Calculated properties

DFT (r2SCAN) run on BeZn4S5 (I-4m2, No. 119) finished: volume = 18 Å³/atom
DFT-LDA run on Ga2Se2Te (I4_1md, No. 109), -4.5% biaxial strain in the (110) plane finished: volume = 26 Å³/atom [measured: unstrained Ga2Se2Te (I41md): volume 28.26 Å³/atom (diffraction)]